Computed values

With HSE06, we obtain for Zn5CdSe6 (P-4m2) a calculated minimum direct energy gap of 2.165 eV. Experiment gives Zn5CdSe6 (alloy, F-43m) a band gap of 2.43 eV (295 K, free-exciton photoluminescence).
Calculations on Mg4TaNbN6 (C2) with vdW-DF3-opt1 yield a calculated minimum direct energy gap of 2.123 eV.
With r²SCAN, we obtain for GaNi2La (R-3m) a unit-cell parameter a of 4.170 angstrom, a lattice constant c of 14.51 angstrom, a crystallographic density Dx of 7.432 g/cc and a mean nearest-neighbour distance of 2.537 angstrom.
Calculations on Hf2SnSSe5 (Cm) with vdW-DF2 yield a lowest zone-center optical phonon frequency (negative if imaginary) of 32.55 1/cm.
Calculations on MgScCu2 (Fm-3m) with LDA yield a lowest zone-center optical phonon frequency (negative if imaginary) of 101.6 1/cm.
With r²SCAN+rVV10, we obtain for GaIn4As3Sb2 (R3m) (biaxial ε∥ = +1.5%, (11-20) plane) an E_strained − E_unstrained of 3.924 meV/atom and a ⟨σ∥⟩ (tension positive) of 1.474 GPa.
Calculations on AlNi2Pd (P4/mmm) (at 2.5 GPa) with r²SCAN+SOC yield a calculated bandgap energy of 0.00 eV.
Calculations on Al3ZnCa2 (R-3m) with rev-vdW-DF2 yield an average volume per atom of 20.9 Å3/atom.
Calculations on Zn8S6TeSe (Pm) with r²SCAN yield an average electron effective mass of 0.18 mₑ.
With r²SCAN, we obtain for scandium orthotantalate (C2/c) (biaxial ε∥ = -1.2%, (001) plane) a lowest zone-center optical phonon frequency (negative if imaginary) of 118.9 1/cm.
With r²SCAN+D3(BJ), we obtain for zirconium(IV) telluride (R-3m) (biaxial ε∥ = +0.5%, (0001) plane) an ε⊥ (normal to the (0001) plane) of -0.246 %.
With r²SCAN, we obtain for SnZn5Si (P4/mmm) (fixed Pd5SnSi cell) a mean nearest-neighbour distance of 2.564 angstrom and an average distance from the Zn site to its first coordination shell of 2.678 angstrom.
Calculations on ReK2RbO4 (I-4) with r²SCAN yield a lowest zone-center optical phonon frequency (negative if imaginary) of 79.95 1/cm.
Calculations on Mn2OSe (I-42d) (fixed Cd2OSe cell) with PBEsol yield a net spin moment of 2.50 μB/atom.
With HSE06, we obtain for V2Ta3N5 (P-6m2) an electronic density of states near the Fermi level (within about 0.2 eV) of 0.046 states/eV per atom.
Calculations on SrMg2H6 (P4/mmm) (at 12 GPa) with optB86b-vdW yield an average volume per atom of 10.4 Å3/atom.
With LDA, we obtain for YbOCl (R-3m) (at 4 GPa) (remark: 4f levels left out) a calculated minimum direct energy gap of 4.923 eV.
With HSE06, we obtain for AlHf4B2Te (P-6m2) (fixed Hf4AlC2Te cell) an electronic density of states near the Fermi level (within about 0.2 eV) of 0.343 states/eV per atom.
Calculations on fergusonite LuNbO4 (C2/c) (+1.6% uniaxial strain along [100]) with r²SCAN yield a unit-cell parameter a of 7.127 angstrom, a unit cell dimension b of 10.81 angstrom, a lattice constant c of 5.084 angstrom, a crystallographic density Dx of 7.719 g/cc, a mean nearest-neighbour distance of 1.945 angstrom and a smallest first-neighbour distance of lutetium of 2.285 angstrom. In experiments on LuNbO4 (C2/c), a = 6.981, b = 10.827, c = 5.041 Å (single crystal, single-crystal X-ray diffraction, on the paper's own axes).
With PBEsol, we obtain for LuSbO3 (R3m) a Debye temperature from elastic wave velocities of 261.2 K.
With EV93, we obtain for Al3YN4 (I-42m) (fixed YGa3N4 cell) a calculated bandgap energy of 2.69 eV.
Calculations on Al2InAs3 (Imm2) (at 4 GPa) with PET-OMat-S+D3(BJ) (machine-learned potential) yield a mean κ_lat (T = 300 K) of 16.78 W/m-K and an isotopically pure lattice thermal conductivity κ_pure at 300 K, averaged over x, y and z of 16.79 W/m-K.
With r²SCAN+rVV10, we obtain for PbLu2F2 (R-3m) an electronic density of states near the Fermi level (within about 0.2 eV) of 0.416 states/eV per atom.
With MS1, we obtain for ZnCaGe (F-43m) (fixed CaZnSn cell) a calculated bandgap energy of 0.00 eV.
With r²SCAN, we obtain for NbLaCa2O6 (R3) (biaxial ε∥ = +2%, (0001) plane) a lowest zone-center optical phonon frequency (negative if imaginary) of 129.6 1/cm, a mean high-frequency relative permittivity of 4.156, a zero-frequency electronic refractive index (directional average) of 2.039 and a signed birefringence (nε − nω) of -0.069.
Calculations on Ir2MoTa (Cmmm) with PET-OMAD-S (machine-learned potential) yield a K0 of 304 GPa.
With WC, we obtain for ZnAgPd2 (Fm-3m) (at 16 GPa) an electronic density of states near the Fermi level (within about 0.2 eV) of 0.171 states/eV per atom and an average Fermi velocity of 10.24 10⁵ m/s.
With PET-OMat-S (machine-learned potential), we obtain for Bi2CdTe2Se2 (C2) a K0 of 20 GPa.
Calculations on VS2IBr (P-1) (fixed NbS2IBr cell) with r²SCAN+D3(BJ) yield a calculated minimum direct energy gap of 1.043 eV.
Calculations on RhGaF6 (R-3) with HSE06 yield a lowest zone-center optical phonon frequency (negative if imaginary) of 144.2 1/cm.
With HISS+SOC, we obtain for V2NbC (Cmcm) a calculated bandgap energy of 0.00 eV.
With PET-MAD-S 1.6 (machine-learned potential), we obtain for In6PSb4As (C2) a ΔHf of -0.26 eV/atom.